Calculations on delta′-NNb in P6$_{3}$/mmc with HISS (remark: without LO-TO splitting) yield a highest optical phonon frequency at Γ of 723 cm-1.
Calculations on monoclinic PdPtSe$_{4}$ in P2$_{1}$/c with rVV10 (remark: without LO-TO splitting) yield a highest optical phonon frequency at Γ of 239 cm-1.
Calculations on Ti6Si2C in P4/mmm with PET-MAD-S 1.6 (machine-learned potential) (remark: without LO-TO splitting) yield a highest optical phonon frequency at Γ of 771 cm-1.
With HSE06, we obtain for Ba2Mg3In in R-3m (on the lattice of Ba2Mg3Al) (remark: without LO-TO splitting) a highest optical phonon frequency at Γ of 224 cm-1.
With PBEsol, we obtain for tetragonal Al$_{3}$Ir$_{4}$Ti in I4/mmm (remark: without LO-TO splitting) a highest optical phonon frequency at Γ of 412 cm-1.
With PET-OMAD-S (machine-learned potential), we obtain for cubic BiCu$_{3}$S$_{4}$ in P$\bar{4}$3m (remark: without LO-TO splitting) a highest optical phonon frequency at Γ of 289 cm-1.
With AM05, we obtain for orthorhombic AuBa$_{2}$ in Cmce (remark: doubtful: it relaxed to a cell whose proportions differ from the given one's by over 8%; without LO-TO splitting) a highest optical phonon frequency at Γ of 106 cm-1.
Calculations on cubic Co$_{2}$LiSi in Fm$\bar{3}$m (on the lattice of MnCo2Si) with r2SCAN (remark: without LO-TO splitting) yield a highest optical phonon frequency at Γ of 493 cm-1.
Calculations on orthorhombic Be$_{4}$S$_{2}$Se$_{3}$Zn in Imm2 with PBEsol (remark: without LO-TO splitting) yield a highest optical phonon frequency at Γ of 606 cm-1.
With r2SCAN, we obtain for MnAu5 in P-62m (remark: without LO-TO splitting) a highest optical phonon frequency at Γ of 160 cm-1.
Calculations on PtCdAgZn in P4mm with PBEsol (remark: without LO-TO splitting) yield a highest optical phonon frequency at Γ of 189 cm-1.
Calculations on Ba3SrNb2O9 in P-3m1 (+2.4% biaxial strain in the (0001) plane) with PBEsol (remark: without LO-TO splitting) yield a highest optical phonon frequency at Γ of 809 cm-1.
Calculations on hexagonal Ca$_{4}$Nb$_{2}$O$_{9}$ in P6$_{3}$/m with PBEsol (remark: without LO-TO splitting) yield a highest optical phonon frequency at Γ of 798 cm-1.
With SevenNet-0 (machine-learned potential), we obtain for tetragonal Au$_{2}$BaGaGe in I$\bar{4}$m2 (-1.5% biaxial strain in the (110) plane) (remark: without LO-TO splitting) a highest optical phonon frequency at Γ of 148 cm-1.
With PBEsol, we obtain for CoB in Cmcm (+1.12% shear strain between [010] and [100]) (remark: without LO-TO splitting) a highest optical phonon frequency at Γ of 698 cm-1.
With HSE12s, we obtain for Bi-I (+3% uniaxial strain along [1-100], other dimensions held) (remark: without LO-TO splitting) a highest optical phonon frequency at Γ of 114 cm-1. When unstrained Bi (rhombohedral (A7), R-3m) is measured, the highest zone-centre phonon is 98 cm⁻¹ (Raman).
Calculations on trigonal CdF$_{6}$NaRb in P312 with LDA (remark: doubtful: it relaxed to a cell whose proportions differ from the given one's by over 8%; without LO-TO splitting) yield a highest optical phonon frequency at Γ of 472 cm-1.
Calculations on orthorhombic GaMn$_{6}$Si$_{3}$Sn$_{2}$ in Cmmm with MACE-MPA-0 (machine-learned potential) (remark: without LO-TO splitting) yield a highest optical phonon frequency at Γ of 274 cm-1.
With PBEsol, we obtain for monoclinic AsBiLu$_{2}$O$_{8}$ in C2 (-2.4% biaxial strain in the (001) plane) (remark: without LO-TO splitting) a highest optical phonon frequency at Γ of 790 cm-1.
With PBEsol, we obtain for rhombohedral F$_{6}$ZnZr in R$\bar{3}$ (remark: without LO-TO splitting) a highest optical phonon frequency at Γ of 652 cm-1.
With PBEsol, we obtain for tetragonal AsBSi$_{2}$ in I$\bar{4}$2d (remark: without LO-TO splitting) a highest optical phonon frequency at Γ of 743 cm-1.
With r2SCAN, we obtain for PtNi2Ga3 in P4/mmm (remark: without LO-TO splitting) a highest optical phonon frequency at Γ of 213 cm-1.
Calculations on orthorhombic Nb$_{2}$Ta$_{3}$W in Cmmm with HSE06 (remark: without LO-TO splitting) yield a highest optical phonon frequency at Γ of 204 cm-1.
With r2SCAN, we obtain for zinc-blende SiGe in F-43m (+1.5% uniaxial strain along [110]) (remark: without LO-TO splitting) a highest optical phonon frequency at Γ of 416 cm-1. In experiments on Si0.5Ge0.5 (diamond-type random alloy, Fd-3m), the highest zone-centre phonon is 490 cm⁻¹ (film, 300 K, Raman scattering).